Calculated properties

Within GGA-PBEsol, a neutral Mg-on-Ga antisite in MgZnGa2Al2O8 [Imm2] (28-atom cell, from the pure elements) is found to have an E_form of 0.56 eV.

A (0 1 0) slab of WAs2 [Cmc21] (5.9 Å thick film) was studied in rev-vdW-DF2, where its theoretical energy gap equals 0.00 eV.

A neutral vacancy on the Bi sublattice (next to 3 Al and 1 Ga) in ordered Ga0.5Al0.5Bi [R3m] (28 atoms per supercell, pure elements as reference) was studied in r2SCAN+SOC (remark: doubtful: it includes the strain energy of another functional's geometry), where its E_form equals 2.09 eV.

A thin film exposing the (10-10) face of InPdTi (roughly 8 Å in thickness, outermost In sites occupied by Zn) was studied in TM, where its density of electronic states g(E) within roughly 0.2 eV on either side of the Fermi level equals 1.310 states/eV per atom.

Within HSEsol, a (0 0 1) slab of SnCr4S8 [F-43m] (5.0 Å thick film) (remark: doubtful: this k-mesh is coarse for a metal) is found to have an EA of 4.87 eV.

CoCuS2 [P21/m] was studied in SevenNet-0 (machine-learned potential), where its volume equals 16.6 Å3/atom.

Within N12, the (100) surface of LaRh2Si2 [I4/mmm] (6.1 Å film) is found to have a density of electronic states g(E) within roughly 0.2 eV on either side of the Fermi level of 0.798 states/eV per atom.

Within PET-OMat-S (machine-learned potential), a (0 0 1) slab of Ru6TaTi5 [Immm] (13.0 Å thick film) is found to have a surface energy per unit area of 2.40 J/m2.

A (1 0 0) slab of V2ZrCaO8 [I-4m2] (7.0 Å thick film) was studied in SG4, where its EA equals 4.45 eV.

Within HSE, NbMo2N3 [P6322] is found to have an enthalpy of formation of -0.62 eV per atom.

A (11-20) slab of Al4CuAg2Ir [P3m1] (8.4 Å thick film) was studied in HSE (remark: doubtful: it includes the strain energy of another functional's geometry), where its surface energy per unit area equals 1.29 J/m2.

ZrMnIr [C2/m] was studied in SOGGA, where its density of electronic states g(E) within roughly 0.4 eV on either side of the Fermi level equals 0.930 states/eV per atom and its largest single-site spin moment (m_max) equals 2.182 μB.

Within r²SCAN, a neutral vacancy on the Al sublattice (site 1 of 3) in Al3InN3P [Pm] (calculated in a cell of 32 atoms) is found to have a mean outward relaxation of the nearest neighbours around the defect of 0.405 Å and a largest displacement of a host atom of 0.410 Å.

Within GGA-PBEsol, In2Ir [Fm-3m] is found to have a C44 of 35.90 GPa, a VRH Poisson's ratio of 0.369, a longitudinal acoustic velocity (polycrystalline average) of 3.889 km s⁻¹, a transverse sound velocity v_t of the polycrystalline aggregate of 1.774 km s⁻¹ and a θ_D from the mean sound velocity of 215.5 K.

Within HSE, Sn3GeSe4 [Pm] is found to have a theoretical largest energy gap near the Fermi level of 0.963 eV and a theoretical E_LUMO − E_HOMO of 0.963 eV.

Nb2TaHfS8 [C2/m] was studied in HSE06+D3(BJ) (remark: doubtful: it includes the strain energy of another functional's geometry), where its enthalpy of formation equals -1.36 eV per atom.

Substitutional Ga on the Cd site in ordered Mg0.75Cd0.25S [P-43m] (1-in-8 replacement) was studied in GGA-PBEsol (remark: doubtful: the moment doesn't fit the electron count, so bands are partly filled on this k-mesh), where its total magnetic moment per cell equals 0.750 μB and its largest single-site spin moment (m_max) equals 0.186 μB.

Within r²SCAN, a thin film exposing the (100) face of WTa2B2 (ca. 12 Å thick, in the ordered crystal's own setting, outermost Ta sites occupied by Mo) is found to have a density of electronic states g(E) within roughly 0.2 eV on either side of the Fermi level of 0.415 states/eV per atom.

Within HSE, substitutional N on the C site (next to 3 Ta and 3 V) in CrVTaC2 [R3m] (1-in-14 replacement) is found to have an energy of substitution of -0.60 eV.

Within r²SCAN, MnV3 [Fm-3m] is found to have a volume of 12.3 Å3/atom.

Hf2Pt [Fd-3m] was studied in MACE-MPA-0 (machine-learned potential), where its polycrystalline shear modulus in the Voigt-Reuss-Hill approximation equals 33.56 GPa, its Young's modulus (Voigt–Reuss–Hill average) equals 93.23 GPa, its C11 equals 177.2 GPa, its C12 equals 121.6 GPa, its C44 equals 38.06 GPa and its VRH Poisson's ratio equals 0.389.

A neutral Ni-on-Pt antisite in Al3Ni2PtCo2 [Cmmm] (32 atoms per supercell, pure elements as reference) was studied in GGA-PBEsol, where its E_form equals 0.37 eV.

β-YbLaS3 was studied in SOGGA (remark: 4f levels left out), where its theoretical energy gap equals 0.52 eV. Experiment gives YbLaS3 (Pnma) a band gap of 1.6 eV (diffuse reflectance).

A (0 1 0) slab of AgSbS2 [P2/c] (11.4 Å thick film) was studied in HSE, where its theoretical energy gap equals 1.51 eV. When bulk AgSbS2 (miargyrite, monoclinic, Cc) is measured, the band gap is 1.72 eV (powder, diffuse reflectance spectroscopy).